Sc2InAlN4 in Pmm2 by HSE -> theoretical largest gap near EF 2.311 eV, theoretical E_LUMO − E_HOMO 2.311 eV
Fr2LaAgBr6 in Fm-3m by DD-r2SCANH -> theoretical largest gap near EF 5.970 eV, theoretical E_LUMO − E_HOMO 5.970 eV
MgZn6O7 in Cm, Ag substituting for Zn (site 3 of 6), 1 in 18 by r²SCAN -> theoretical largest gap near EF 1.075 eV, theoretical E_LUMO − E_HOMO 0.000 eV
Ca6PtO8 in Fm-3m, no. 225, N_{O} center (6-fold site), site fraction 1/32 by DD-r2SCANH (remark: doubtful) -> theoretical largest gap near EF 3.155 eV, theoretical E_LUMO − E_HOMO 3.155 eV
P2S7 in P-1 by HSE06+D3 -> theoretical largest gap near EF 2.972 eV, theoretical E_LUMO − E_HOMO 2.972 eV
Mg2Cd4ZnSe7 in R3m, no. 160, neutral v_{Mg} center (site 1 of 2), 42-atom host supercell by r2SCANh -> theoretical largest gap near EF 1.566 eV, theoretical E_LUMO − E_HOMO 0.151 eV, total spin moment ms of the cell 2 Bohr magnetons, maximum site-projected spin moment 0.341 Bohr magnetons
MnB2SnO6 in R-3, no. 148, Ni_{B} center, site fraction 1/8 by DFT-LDA (remark: doubtful: the moment doesn't fit the electron count, so bands are partly filled on this k-mesh) -> theoretical largest gap near EF 0.914 eV, theoretical E_LUMO − E_HOMO 0.000 eV
SnF3 in C2/c, Cl substituting for F (site 1 of 3), 1 in 36 by r2SCANh -> theoretical largest gap near EF 4.040 eV, theoretical E_LUMO − E_HOMO 4.040 eV
KTaS5 in P2_1/c, no. 14 by TM -> theoretical largest gap near EF 1.653 eV, theoretical E_LUMO − E_HOMO 1.653 eV
InNbO4 (indium orthoniobate) in P2/c, no. 13, Ru_{In} center, site fraction 1/4 by AK13 (remark: doubtful) -> theoretical largest gap near EF 1.077 eV
MgHg3Zn2S6 in Cm, no. 8, Ga_{Zn} center (site 1 of 2), site fraction 1/6 by HSE -> theoretical largest gap near EF 1.496 eV, theoretical E_LUMO − E_HOMO 0.000 eV
BaCuBiTe3 in P-1, no. 2 by r2SCAN+rVV10 -> theoretical largest gap near EF 0.688 eV, theoretical E_LUMO − E_HOMO 0.688 eV
BiTeO4 in Cc, no. 9 by evGW0@PBEsol -> theoretical largest gap near EF 4.070 eV, theoretical E_LUMO − E_HOMO 4.070 eV
ordered Ga0.2Al0.8As0.4Sb0.6 in R3m, no. 160, Se_{Sb} center (next to 3 Al and 1 Ga), site fraction 1/12 by HSE -> theoretical largest gap near EF 1.021 eV, theoretical E_LUMO − E_HOMO 0.000 eV
ordered In0.4Ga0.4Al0.2Sb in I-4m2, no. 119, Si_{Ga} center, site fraction 1/6 by HSE -> theoretical largest gap near EF 0.470 eV, theoretical E_LUMO − E_HOMO 0.000 eV
Sn3Ge5Se5Te3 in Pm, neutral Sn vacancy (next to 2 Se and 1 Te), 32-atom cell by HSE -> theoretical largest gap near EF 0.662 eV, theoretical E_LUMO − E_HOMO 0.000 eV
Sn2ZnO3 in Pmmn, neutral O vacancy (next to 2 Sn and 2 Zn), 24-atom cell by HSE -> theoretical largest gap near EF 0.801 eV, theoretical E_LUMO − E_HOMO 0.801 eV
YInAl2N4 in I-4 by HSEsol -> theoretical largest gap near EF 2.975 eV, theoretical E_LUMO − E_HOMO 2.975 eV
YCuTe2 in P2/m, no. 10 by r2SCAN+D3(BJ)-ATM+SOC -> theoretical largest gap near EF 0.297 eV, theoretical E_LUMO − E_HOMO 0.297 eV [measured: YCuTe2 (low-temperature trigonal, P-3m1): band gap 0.6 eV (ceramic)]
Cu2Ga2SeTe3 in C2, neutral Se vacancy, 32-atom cell by DD-RSH-CAM -> theoretical largest gap near EF 1.089 eV, theoretical E_LUMO − E_HOMO 1.089 eV
Ag2CoAlF7 in Imma, O substituting for F (next to 2 Co), 1 in 28 by HSE -> theoretical largest gap near EF 2.043 eV, total spin moment ms of the cell 13 Bohr magnetons, maximum site-projected spin moment 2.854 Bohr magnetons
ordered Hf0.75Zr0.25S0.75Se1.25 in P1, no. 1, Br_{Se} center (site 1 of 5), site fraction 1/10 by rev-vdW-DF2 -> theoretical largest gap near EF 0.407 eV, theoretical E_LUMO − E_HOMO 0.000 eV
artroeite (H2PbAlO2F3), neutral v_{F} center (next to 1 Al), 36-atom host supercell by MS0 -> theoretical largest gap near EF 3.530 eV, theoretical E_LUMO − E_HOMO 0.739 eV
Zn2WO4 in C2/c, no. 15 by r²SCAN -> theoretical largest gap near EF 1.439 eV, theoretical E_LUMO − E_HOMO 1.439 eV
BaCuAs in P2_13, no. 198, neutral v_{Cu} center, 24-atom host supercell by WC -> theoretical largest gap near EF 0.801 eV, theoretical E_LUMO − E_HOMO 0.000 eV
Ga2BAs2Sb in Cm, no. 8 by GGA-PBEsol -> theoretical largest gap near EF 0.576 eV, theoretical E_LUMO − E_HOMO 0.576 eV
ordered In0.5Al0.5N in Pmm2, no. 25, Sc_{In} center (site 1 of 2), site fraction 1/12 by DD-RSH-CAM -> theoretical largest gap near EF 2.500 eV, theoretical E_LUMO − E_HOMO 2.500 eV [measured: In0.5Al0.5N (alloy, wurtzite, P63mc): optical gap 2.56 eV (film, sputtered on sapphire, degenerate n-type 10^20-10^21 cm-3, Burstein-Moss shifted)]
CsMg2Cd2As3 in P-4m2, no. 115, Ba_{Cs} center, site fraction 1/4 by HSE -> theoretical largest gap near EF 1.163 eV, theoretical E_LUMO − E_HOMO 0.000 eV
Ba2ZnAsSb in P2_1/m, no. 11, Se_{As} center, Se doping level: 12.5% by DD-RSH-CAM (remark: doubtful: a hybrid seldom loses a moment, so this one has probably kept a false state from its start) -> theoretical largest gap near EF 0.756 eV, theoretical E_LUMO − E_HOMO 0.000 eV, total spin moment ms of the cell 0.000 Bohr magnetons, maximum site-projected spin moment 0.000 Bohr magnetons
SrBi2Al2O7 in R32, no. 155 by HSE -> theoretical largest gap near EF 4.678 eV, theoretical E_LUMO − E_HOMO 4.678 eV
Rb2NaInI4 in P2/m, no. 10, Tl_{In} center, site fraction 1/4 by DD-r2SCANH -> theoretical largest gap near EF 4.628 eV, theoretical E_LUMO − E_HOMO 4.628 eV
CuAsO4 in I-4, no. 82 by r²SCAN -> theoretical largest gap near EF 2.888 eV, theoretical E_LUMO − E_HOMO 1.008 eV